Computed values

[vdW-DF2] zinc blende CdTe (F-43m), +1% biaxial strain in the (111) plane: volume = 39.9 Å³ per atom [observed: unstrained CdTe (F-43m): volume = 34.01 Å³/atom (diffraction)]